First-principles data

Within DFT (PBE), orthorhombic MoTaC2 [Pmm2] (remark: doubtful: it includes the strain energy of another functional's geometry) is found to have a formation energy of -0.2 eV/atom. Within DFT-LDA, tetragonal Zr2CN [P4/mmm] is found to have a formation energy of -1.6 eV/atom. Measurements on unstrained TiO2 (P42/mnm) find a highest zone-centre phonon of 828 cm⁻¹ (300 K, polarised Raman). Within DFT (PBEsol), rutile titanium(IV) oxide [P42/mnm] ((001) plane strained biaxially by +1.5%) (remark: without LO-TO splitting) is found to have a highest zone-center phonon frequency of 770 cm-1. Mo2P3F3 [Cmmm] (at 3 GPa) was studied in r²SCAN+SOC, where its density of states within about 0.2 eV of the Fermi level equals 0.380 states/eV per atom. monoclinic Zn3HgCdTe5 [Cm] (Cm atomic arrangement with 67% mixed pairs) was studied in DFT (PBE), where its computed band gap equals 0.6 eV. Within DFT (PBEsol), monoclinic Ni3CoSi2 [P21/m] ((001) plane strained biaxially by +3.6%) is found to have a density of states within about 0.4 eV of the Fermi level of 0.549 states/eV per atom and a mean in-plane stress, positive in tension of 10.55 GPa. A 2D form of TaTeSe was studied in DFT (PBEsol), where its lowest optical phonon at the zone centre (negative if imaginary) equals -74.19 cm⁻¹. Within SevenNet-0 (machine-learned potential), Si5Ge3 [P-43m] (-0.75% uniaxial strain along [110]) (remark: without LO-TO splitting) is found to have a highest zone-center phonon frequency of 369 cm-1. trigonal VZrHf2Se8 [P-3m1] was studied in revPBE, where its computed band gap equals 0.0 eV. As measured, WS2 (P63/mmc) has a highest zone-centre phonon of 438 cm⁻¹ (at 300 K, by infrared reflectance, on a pressed pellet). 2H-WS2 [P63/mmc] was studied in DFT-LDA (remark: without LO-TO splitting), where its highest zone-center phonon frequency equals 442 cm-1. Within r2SCAN meta-GGA, monoclinic ordered Ge0.75Si0.25O2 [P2] ((001) plane strained biaxially by +0.5%) is found to have a mean electron effective mass of 0.29 m_e. orthorhombic ordered GaP0.75Sb0.25 [Amm2] (uniaxial strain ∥ [100]: +1.5%) was studied in PET-OMAD-S (machine-learned potential), where its volume equals 22 Å³/atom. orthorhombic magnesium silicon nitride [Pna21] ((100) plane strained biaxially by -3%) was studied in DFT (PBEsol), where its hole mass (harmonic mean over directions) equals 1.361 m_e, its energy relative to the unstrained cell equals 21.49 meV/atom and its mean in-plane stress, positive in tension equals -10.79 GPa. Within DFT (PBEsol), tetragonal VBiBa2O6 [P4/mmm] is found to have a formation energy of -2.3 eV/atom. Measurements on InSb (F-43m) find a density of 5.78 g/cm³ (300 K). Within DFT (PBE), B1 indium monoantimonide is found to have a lattice constant a of 6.125 Å, a density of 6.837 g/cm³ and a mean distance to the nearest neighbour of 3.063 Å. Within rVV10, trigonal MoNbSe3Te [P3m1] is found to have a volume of 23 Å³/atom.